Computed values

When a Se(Au) (q = 0) center in AuK₃Se₂ (R3̄c) (24-atom supercell, elemental reference states) is calculated with DFT (PBEsol), the formation energy is 0.79 eV. When Mg substituting for Zn in Sr2ZnSi2O7 (P-421m) (1 in 4) is calculated with PET-OMat-S (machine-learned potential), the ΔE_sub is -2.62 eV. When a (100)-oriented Ag₂InSr₂ surface (C2/c) (20.5 Å thick film) is calculated with HSE06 hybrid DFT (remark: doubtful: it includes the strain energy of another functional's geometry), the surface energy is 0.54 J m-2. When CuBS2 (I-42d) is calculated with HSE06 hybrid DFT, the calculated largest energy gap near the Fermi level is 2.789 eV and the calculated energy gap between occupied and unoccupied states is 2.789 eV. In the lab, CuBS2 (I-42d) shows a band gap of 3.61 eV (powder, UV-Vis diffuse reflectance). When Be₂Se₅Zn₃ (R3m) is calculated with r2SCAN meta-GGA, the ΔHf is -0.84 eV per atom. We ran HSE06 hybrid DFT on the (001) surface of Sn2HgBi2 (P-1) (11.5 Å film) and found that its work function is 4.14 eV. We ran optB86b-vdW on CaAlSiO4F (C2/c) and found that its hole effective mass (harmonic mean over directions) is 2.949 m₀. When a Zn(Bi) center in BiLaRb₂Se₄ (P2/m) (site fraction 1/4) is calculated with MACE-MPA-0 (machine-learned potential), the ΔE_sub is 0.99 eV. When Pt substituting for Rh (11-fold site) in SrRh6Sb3As (P-6m2) (1 in 18) is calculated with HISS, the density of states within about 0.4 eV of the Fermi energy is 0.328 states/eV per atom. When a Cu(Fe) center (site 2 of 6) in CoFe₉MnPt (P4mm) (site fraction 1/18) is calculated with r2SCAN meta-GGA, the ΔE_sub is 0.59 eV. When dipotassium ditelluride (P6₃/mmc) is calculated with HSE06 hybrid DFT, the cell parameter a is 5.626 angstrom, the unit cell dimension c is 12.48 angstrom, the density is 3.237 g/cm³, the average nearest-neighbor distance is 3.199 angstrom and the shortest nearest-neighbor distance is 2.792 angstrom. In experiments on it, a = 5.654, c = 12.339 Å (diffraction). We ran DFT-LDA on a V(W) (q = 0) center in CN₂Ta₂W (P1) (36-atom supercell, elemental reference states) (remark: doubtful: it includes the strain energy of another functional's geometry) and found that its formation energy is 4.39 eV. We ran r2SCAN meta-GGA on a Bi(Po) center in MgO₆PoSr₂ (C2/m) (site fraction 1/4) and found that its ΔE_sub is 1.34 eV. We ran optPBE-vdW on a (001)-oriented SbSrY surface (I4/mmm) (8.6 Å thick film) and found that its density of states within about 0.2 eV of the Fermi energy is 1.163 states/eV per atom. We ran DFT-LDA on PtSTe₃Ti (P3m1) and found that its density of states within about 0.4 eV of the Fermi energy is 0.707 states/eV per atom and its maximum local spin moment is 0.003 μ_B. When a (100) thin film of AlNiRhY₂ (thickness ≈ 8 Å, indices referred to the ordered cell, In substituted for the outermost Al) is calculated with r2SCAN meta-GGA, the work function is 3.68 eV.